DFT results

| formula | symmetry | case | method | remark | result | experiment |
|---|---|---|---|---|---|---|
| ordered Ta0.5Nb0.5C (11-20) surface | R-3m | film 7.9 angstroms in thickness | GGA-PBEsol | - | DOS within ~0.2 eV of E_F 0.478 states/eV per atom | - |
| NiCu3 (110) surface | Pmmm | film 4.1 angstroms in thickness | GGA-PBEsol | - | specific surface energy 1.79 J m⁻² | - |
| rock-salt CsCl (110) surface | - | film 12.2 angstroms in thickness | GGA-PBEsol | - | theoretical minimum direct band gap 4.258 eV | bulk CsCl (Pm-3m): band gap = 8.3 eV |
| ordered SnS1.25Se0.75 | P3m1 | - | r²SCAN+rVV10 | - | m_e* 0.62 mₑ | - |
| ordered Na0.5Li0.5H | P4/mmm | - | GGA-PBE | - | hole conductivity effective mass (directional harmonic mean) 0.701 mₑ; maximum zone-centre vibrational frequency of the computational cell 1008 cm-1; ΔE_mix vs. Fm-3m NaH and Fm-3m LiH 66.96 meV per atom | - |
| ordered InTe0.5Se0.5 | R3m | - | DFT-LDA | without LO-TO splitting | highest optical phonon frequency at Γ 215 cm-1 | - |
| ordered InGa0.5Al0.5O3 | P-6m2 | Sn_In, site fraction 1/6 | GGA-PBE | - | theoretical largest energy gap near the Fermi level 1.360 eV; theoretical E_LUMO − E_HOMO 0.000 eV | - |
| Ti2CS MAX phase | - | V_Ti^{×}, 32-atom host supercell, chemical potentials taken from the elemental phases | GGA-PBEsol | - | formation energy E_f 5.11 eV | - |